First-principles data

[MS-PBEl] Ir4GeSi (P4/mmm): calculated band gap = 0.0 eV
[Stillinger-Weber (force field)] Hg2Zn3S2Te3 (R3m): volume = 27 Å³ per atom
[DFT-r2SCAN] MgCdO2 (R-3m): lattice constant a = 3.140 Å, lattice constant c = 15.75 Å, density = 6.248 g/cm³, mean distance to the nearest neighbour = 2.192 Å, shortest distance from Cd to another atom = 2.344 Å
[DFT-PBEsol] Al3P2As (Pmn21) (remark: without LO-TO splitting): highest zone-center phonon = 448 cm⁻¹
[r2SCAN-L] Sr2CuZnO4 (P4/mmm): density of states within about 0.2 eV of the Fermi level = 0.087 states/eV per atom
[vdW-DF] TaNbMn2 (P4/mmm): formation energy = -0.2 eV per atom
[DFT-HSE06] Mn3N (P6322) (remark: not the ground state; doubtful): volume = 14 Å³ per atom
[DFT-HSE06] ScAgZnAl (F-43m), under biaxial strain of +2% in the (001) plane: mean Fermi velocity = 8.653 10⁵ m/s, energy relative to the unstrained cell = 2.841 meV/atom, mean in-plane stress, positive in tension = 1.402 GPa
[DFT-PBEsol] MgZnSe2 (Pmma): volume = 22 Å³ per atom
[DFT (LDA)] Ca2Mn2Ge2C (C2/m): density of states within about 0.2 eV of the Fermi level = 0.756 states/eV per atom, spin polarisation near the Fermi level = -41.06 %, largest spin moment on one atom = 1.260 μB
[DFT-HSE06] Mg2ZnCd3Se2Te4 (C2) (remark: doubtful: it includes the strain energy of another functional's geometry): energy of mixing from MgZn2SeTe2 and MgCd2SeTe2 in the Imm2 structure = 1.635 meV/atom
[PET-OMat-S (machine-learned potential)] Ni2GeO4 (Fd-3m), at 16 GPa (remark: without LO-TO splitting): highest zone-center phonon = 788 cm⁻¹
[r2SCAN+D3(BJ)] HgTeS2 (C2/m): volume = 25 Å³ per atom
[DFT (LDA)] TaAgPd (Ama2) (remark: doubtful: it includes the strain energy of another functional's geometry): energy of mixing from TaPd2 and TaAg2 in the Cmcm structure = -36.03 meV/atom
[r2SCAN+SOC] Cd2Cu (P4/mmm): density of states within about 0.2 eV of the Fermi level = 0.216 states/eV per atom
[PET-OMat-S (machine-learned potential)] Cu3Mn (R-3m) (remark: not the ground state): volume = 12 Å³ per atom
[rev-vdW-DF2] Ti4WV3C4 (R3m): density of states within about 0.4 eV of the Fermi level = 0.846 states/eV per atom
[rVV10] GeSn3S7Se (P3m1): elastic constant C33 = 32.70 GPa, elastic constant C44 = 9.72 GPa, Poisson's ratio (Hill average) = 0.276
[DFT (LDA)] WMo3 (Immm): density of states within about 0.2 eV of the Fermi level = 0.576 states/eV per atom, mean Fermi velocity = 7.124 10⁵ m/s
[DFT-PBEsol] CaCo3B2 (P6/mmm): bulk modulus = 202 GPa
[DFT-HSE06] BaSrFe2C6 (Fm-3m), on the lattice of BaSrFe2O6 (remark: doubtful; without LO-TO splitting): highest zone-center phonon = 574 cm⁻¹
[DFT-HSE06] ceria (CeO2), +2.4% [110] uniaxial strain, lateral dimensions fixed: calculated smallest direct gap = 3.521 eV; vs experiment: unstrained CeO2 (cubic fluorite, Fm-3m): smallest direct gap 3.27 eV (powder, UV-vis absorption)
[DFT-r2SCAN] Ca2N2Cl (C2/c): bulk modulus = 56 GPa
[GFN1-xTB (tight binding)] Sn2PbSi5 (P-42m): lowest optical phonon at the zone centre (negative if imaginary) = 27.41 cm⁻¹
[DFT-HSE06] GaAl4As3Sb2 (R3m) (remark: doubtful: it includes the strain energy of another functional's geometry): formation energy = -0.4 eV per atom
[mTASK] BSF (R3m): calculated smallest direct gap = 6.014 eV
[PBEsol on HSE06 bands+SOC] Ba2AuP (R-3m): electron mobility at 300 K (mean over directions) = 133.7 cm²/(V s), electron mobility at 300 K (in the basal plane) = 127.0 cm²/(V s), electron mobility at 300 K (along c) = 147.1 cm²/(V s)
[DFT-PBEsol] Ta3AlC2 (P63/mmc), +0.5% uniaxial strain along [0001]: calculated band gap = 0.0 eV
[HSE06+D3] monoclinic NO2, under 2 GPa pressure: calculated smallest direct gap = 4.315 eV
[HSE06+D3(BJ)] LuH2Cl (R-3m): elastic constant C13 = 9.93 GPa, elastic constant C33 = 56.10 GPa, elastic constant C44 = 13.19 GPa, Poisson's ratio (Hill average) = 0.235
[DFT-PBEsol] Si3GeN4 (Pm): static dielectric constant = 9
[HISS] InGa4P4Sb (R3m): calculated band gap = 0.0 eV